Within HSE06, Hf3TiCN3 (Pmmm) is found to have a formation energy per atom of -1.61 eV atom⁻¹. H1 S2 Ta1 (R3m, #160) was studied in PET-OMAD-S+D3(BJ) (machine-learned potential), where its formation energy per atom equals -1.01 eV atom⁻¹. Within PBEsol, nickel monosilicide (P4/nmm, #129) is found to have a formation energy per atom of -0.54 eV atom⁻¹. In the lab, NiSi (Pnma) shows a formation enthalpy of -20.6 kcal/mol (298 K). Within LDA, Ga3 Pd1 Sr2 (P-6m2, #187) is found to have a formation energy per atom of -0.59 eV atom⁻¹. Within r2SCAN, Hg4 Pb1 Se4 Te1 (I-4m2, #119) is found to have a formation energy per atom of -0.26 eV atom⁻¹. As2 Ba1 O8 Zr1 (C2/m, #12) was studied in vdW-DF2, where its formation energy per atom equals -2.40 eV atom⁻¹. Within r2SCAN+rVV10, TaIr5 (C2/m) is found to have a formation energy per atom of -0.38 eV atom⁻¹. Within SOGGA11, Al1 Ba1 Ga1 Se4 (Ama2, #40) is found to have a formation energy per atom of -1.18 eV atom⁻¹. Br1 Cl4 Cs2 I1 Th1 (Cm, #8) was studied in PBEsol+SOC (remark: doubtful: it includes the strain energy of another functional's geometry), where its formation energy per atom equals -2.04 eV atom⁻¹. Within PBEsol, Ge1 In2 Te4 (C2/m, #12) is found to have a formation energy per atom of -0.18 eV atom⁻¹. CsRbH2I4 (I422) was studied in r2SCAN, where its formation energy per atom equals -1.01 eV atom⁻¹. Within r2SCAN, lithium nickel oxide (P2₁/c, #14) is found to have a formation energy per atom of -1.56 eV atom⁻¹. Experimentally, LiNiO2 (R-3m) has a formation enthalpy of -593.2 kJ/mol (powder, 298 K, high-temperature oxide melt drop solution calorimetry).